Computed values

When orthorhombic PdRuSi3V (Pmm2) is calculated with PBEsol, the density of electronic states g(E) within roughly 0.2 eV on either side of the Fermi level is 0.477 states/eV per atom.

We ran PBEsol on tetragonal Al5Cu3IrNi (P4mm) and found that its density of electronic states g(E) within roughly 0.2 eV on either side of the Fermi level is 0.303 states/eV per atom.

We ran LAK on cubic CrRu3 (Pm-3m) and found that its density of electronic states g(E) within roughly 0.2 eV on either side of the Fermi level is 1.042 states/eV per atom and its average Fermi velocity is 4.549 10⁵ m/s.

We ran HSE06+D3(BJ) on monoclinic S2Se4Sn2Ta (Cm) and found that its density of electronic states g(E) within roughly 0.2 eV on either side of the Fermi level is 0.172 states/eV per atom.

When InTa3Bi5 (P6/mmm) (-2% biaxial strain in the (10-10) plane) is calculated with HSE06 (remark: doubtful: the k-mesh, or the interpolation on it, may be too coarse), the density of electronic states g(E) within roughly 0.2 eV on either side of the Fermi level is 0.443 states/eV per atom.

When hexagonal Al2Ga6Y (P6/mmm) is calculated with r2SCAN-L (remark: doubtful: the k-mesh, or the interpolation on it, may be too coarse), the density of electronic states g(E) within roughly 0.2 eV on either side of the Fermi level is 0.351 states/eV per atom.

We ran r2SCAN on hexagonal CePt2Zn3 (P6/mmm) and found that its density of electronic states g(E) within roughly 0.2 eV on either side of the Fermi level is 1.264 states/eV per atom, its spin polarization near the Fermi level is 61.75 % and its largest local magnetic moment (spin contribution) is 0.647 μ_B.

When tetragonal Cu2Si2U (P4/nmm) is calculated with r2SCAN, the density of electronic states g(E) within roughly 0.2 eV on either side of the Fermi level is 0.547 states/eV per atom, the spin polarization near the Fermi level is 45.13 % and the largest local magnetic moment (spin contribution) is 2.188 μ_B. In experiments on Cu2Si2U (I4/mmm), the ordered moment is 2 μB (for U, neutron powder diffraction).

We ran optB88-vdW on orthorhombic Sc4Se3Ti (Cmmm) (remark: not the ground state) and found that its density of electronic states g(E) within roughly 0.2 eV on either side of the Fermi level is 0.804 states/eV per atom, its spin polarization near the Fermi level is 5.65 % and its largest local magnetic moment (spin contribution) is 1.572 μ_B.

We ran r2SCAN on Ta3Cr5 (Cmmm) (+3% uniaxial strain along [010], other dimensions held) and found that its density of electronic states g(E) within roughly 0.2 eV on either side of the Fermi level is 0.721 states/eV per atom, its energy relative to the unstrained structure is 12.11 meV per atom and its axial stress under uniaxial loading (tensile positive) is 9.153 GPa.

When Pd2Au3AgIn3 (P-62m) is calculated with r2SCAN+rVV10 (remark: doubtful), the density of electronic states g(E) within roughly 0.2 eV on either side of the Fermi level is 0.320 states/eV per atom.

We ran optB88-vdW on CdI2-type Te2Ti (ε_biax = -2% in the (11-20) plane) and found that its density of electronic states g(E) within roughly 0.2 eV on either side of the Fermi level is 0.492 states/eV per atom, its average Fermi velocity is 3.720 10⁵ m/s, its energy relative to the unstrained structure is 5.201 meV per atom and its average in-plane stress (σ_xx + σ_yy)/2 (tensile > 0) is -1.623 GPa.